Simulation summary

Crystal, Space group, Case, Functional, Result, experiment
Li₄OI₂, "I4/mmm, no. 139", -, PET-OMAD-S (machine-learned potential), "second-order elastic constant C44 32.29 GPa; ν (Hill average) 0.164; speed of sound (longitudinal, polycrystalline) 3.872 km s⁻¹; polycrystalline shear wave velocity 2.454 km s⁻¹; θ_D from the mean sound velocity 307.7 K", -
K2ScInCl6, R-3, -, PBEsol, "second-order elastic constant C44 6.11 GPa; maximum zone-centre phonon frequency ω_max of the modelled cell 271.4 cm^-1; ν (Hill average) 0.361; speed of sound (longitudinal, polycrystalline) 3.222 km s⁻¹; polycrystalline shear wave velocity 1.501 km s⁻¹; θ_D from the mean sound velocity 162.0 K", -
Bi₂YLa, "R3̄m, no. 166", -, MACE-MPA-0 (machine-learned potential), "second-order elastic constant C44 40.87 GPa; ν (Hill average) 0.253; speed of sound (longitudinal, polycrystalline) 3.357 km s⁻¹; polycrystalline shear wave velocity 1.930 km s⁻¹; θ_D from the mean sound velocity 196.2 K", -
trigonal BaSi₂, -, at 0.5 GPa, PET-OMAD-S (machine-learned potential), "second-order elastic constant C44 50.86 GPa; ν (Hill average) 0.237; speed of sound (longitudinal, polycrystalline) 4.760 km s⁻¹; polycrystalline shear wave velocity 2.794 km s⁻¹; θ_D from the mean sound velocity 318.2 K", "BaSi2 (Pnma) at ambient pressure: longitudinal speed of sound 4.1 km/s (measured sound velocity), Debye temperature 260 K"